Simulation summary

| Crystal | Symmetry | Theory | Remark | Result | measured |
|---|---|---|---|---|---|
| CdCl2-type NiCl2 | R-3m, rhombohedral | HSE06+D3 | D3 may have made this false | electronic dielectric constant 3.62 | - |
| CsCl-type PdIn | - | r2SCAN0 | - | formation energy -0.8 eV atom⁻¹ | formation enthalpy = -122.8 kJ/mol, or -0.6364 eV/atom (powder, 320 K, liquid-tin solution calorimetry) |
| PtHg | P4/mmm, tetragonal | r2SCAN+D4 | - | length of lattice vector a 2.991 Å; lattice parameter c 3.893 Å | a = 2.971, c = 3.825 Å (diffraction) |
| CdCl2-type CoCl2 | R-3m, rhombohedral | BLYP | it relaxed far from the starting structure | static ε_r 5 | - |